Task: estimate the GGA-PBE result for TiTaAl₂ (P3m1).
Answer: mean atomic volume 17.2 Å^3/atom

Task: estimate the RPBE result for In₂PAs (P3m1) (remark: without LO-TO splitting).
Answer: ω_max(Γ) 303 cm⁻¹

Task: estimate the revPBE+D3(BJ) result for CdTe₅ (Pmna) (+1% uniaxial strain along [010]).
Answer: N(E) within ~0.4 eV of EF 0.510 states/eV per atom

Q: What does GGA-PBE give for PbCuO₂ (P4/mmm)?
A: The elastic tensor component C13 is 62.04 GPa, the elastic tensor component C33 is 131.3 GPa, the elastic tensor component C44 is 36.37 GPa, the ν_VRH is 0.308, the polycrystalline P-wave velocity is 4.421 km s⁻¹ and the speed of sound (shear waves, polycrystal) is 2.329 km s⁻¹.

Q: What does GGA-PBEsol give for Li₂TaNbO₆ (Fm3̄m) (remark: doubtful)?
A: The directionally averaged hole effective mass (harmonic mean) is 1.623 m0.

Task: estimate the DFT-LDA result for NbWTe₄ (P3̄m1).
Answer: ΔHf -0.29 eV atom⁻¹

Q: What does HSEsol give for SrFe2GeO6 (P4/mmm) (at 2 GPa)?
A: The calculated electronic band gap is 0.00 eV.

Q: What does SevenNet-0 (machine-learned potential) give for Au3Ag2 (P-3m1) (remark: without LO-TO splitting)?
A: The ω_max(Γ) is 158 cm⁻¹.

Q: What does GGA-PBEsol give for LaSc₂S₄Cl (P4/mmm)?
A: The mean atomic volume is 27.8 Å^3/atom.

Task: estimate the GGA-PBE result for LaNbO4 (I41/a) (at 6 GPa).
Answer: change in cell volume -4.948 %

Task: estimate the GGA-PBEsol result for AuCu₃Sb₄ (P2/m).
Answer: volumetric mass density 9.081 g/cm3, mean nearest-neighbour distance 2.639 Å, a-axis length 5.181 Å, lattice parameter b 4.213 Å, unit cell dimension c 7.328 Å and angle β between the conventional lattice vectors a and c 90.03 °

Q: What does GGA-PBEsol give for marcasite-type RuAs₂ (+0.8% biaxial strain in the (001) plane)?
A: The mean atomic volume is 16.8 Å^3/atom.
As measured, unstrained RuAs2 (Pnnm) has a volume of 16.61 Å³/atom (diffraction).

Q: What does Stillinger-Weber (force field) give for Cd₃S₂Se (P3m1) (-1% biaxial strain in the (10-10) plane)?
A: The mean atomic volume is 25.4 Å^3/atom.

Q: What does HSE give for Ba2ZrTiO6 (P4mm)?
A: The calculated electronic band gap is 3.14 eV.
Experimentally, Ba2ZrTiO6 (alloy, Pm-3m) has a band gap of 3.3 eV (diffuse reflectance).

Q: What does DFT-LDA give for LiCl (F-43m)?
A: The E − E(I4/mmm) is -37.00 meV per atom.

Q: What does mBJ give for CaZn₃O₄ (Amm2)?
A: The electron effective mass is 0.41 m0.

Task: estimate the GGA-PBE result for Li3Al2Sb2 (C2/m).
Answer: N(E) within ~0.2 eV of EF 0.264 states/eV per atom

Task: estimate the GGA-PBE result for NbWSi (P6̄2m).
Answer: mean atomic volume 15.5 Å^3/atom

Task: estimate the GGA-PBEsol result for Si₃C (P3m1) (at 1.5 GPa).
Answer: a-axis length 3.337 Å, unit cell dimension c 17.74 Å, volumetric mass density 2.803 g/cm3, mean nearest-neighbour distance 2.010 Å, shortest bond length from Si to its first coordination sphere 1.896 Å and maximum first-shell bond length around silicon 2.333 Å

Task: estimate the GGA-PBE result for Ba₂CuCrF₈ (Fmmm) (-1.5% biaxial strain in the (100) plane).
Answer: largest local magnetic moment (spin contribution) 3.466 μ_B, strain energy per atom 2.674 meV per atom and mean in-plane stress (negative in compression) -1.401 GPa

Task: estimate the DFT-LDA result for VTiC₂ (P4/mmm).
Answer: ΔHf -0.72 eV atom⁻¹

Task: estimate the GGA-PBEsol result for PtIrSi (F4̄3m).
Answer: ΔHf -0.69 eV atom⁻¹

Task: estimate the r²SCAN result for TaRuCoAl (P4mm).
Answer: mean atomic volume 13.8 Å^3/atom

Task: estimate the PET-OMAD-S (machine-learned potential) result for HfZrTi₂Si₄ (Pm) (+1.5% uniaxial strain along [010]).
Answer: mean atomic volume 16.0 Å^3/atom

Task: estimate the GGA-PBE result for Hf₂CoRu₂Si₄ (Imm2).
Answer: volumetric mass density 8.512 g/cm3, mean nearest-neighbour distance 2.439 Å, a-axis length 4.200 Å, lattice parameter b 6.552 Å, unit cell dimension c 10.36 Å and Ru-site bond distance averaged over the first neighbor shell 2.625 Å

Q: What does SCAN give for SrCaRu₂O₆ (P4/mmm)?
A: The largest local magnetic moment (spin contribution) is 1.417 μ_B.

Task: estimate the SevenNet-0 (machine-learned potential) result for Ga₂Al₂SnO₈ (C2/m) (+1% biaxial strain in the (001) plane).
Answer: strain energy per atom 2.026 meV per atom and mean in-plane stress (negative in compression) 2.858 GPa

Task: estimate the rev-vdW-DF2 result for InBN₂ (Cm) (at 12 GPa).
Answer: volumetric mass density 6.247 g/cm3, mean nearest-neighbour distance 1.696 Å and In-site bond distance averaged over the first neighbor shell 2.189 Å

Q: What does MACE-MPA-0 (machine-learned potential) give for BiAlO₃ (R3m) (+1.2% biaxial strain in the (0001) plane)?
A: The mean atomic volume is 12.0 Å^3/atom.

Q: What does PET-OMat-S (machine-learned potential) give for TaWC₂ (P4/mmm) (on the lattice of TaNbC2)?
A: The G_Hill is 155.0 GPa, the VRH-averaged elastic modulus E is 391.1 GPa, the elastic tensor component C11 is 481.7 GPa, the elastic tensor component C12 is 210.0 GPa, the elastic tensor component C13 is 136.0 GPa and the elastic tensor component C33 is 532.2 GPa.

Task: estimate the GGA-PBEsol result for Mg₃ZnSe₄ (P4̄3m).
Answer: compression modulus 51 GPa

Q: What does WC give for ZrNb3O8 (Pmmm)?
A: The N(E) within ~0.4 eV of EF is 0.492 states/eV per atom.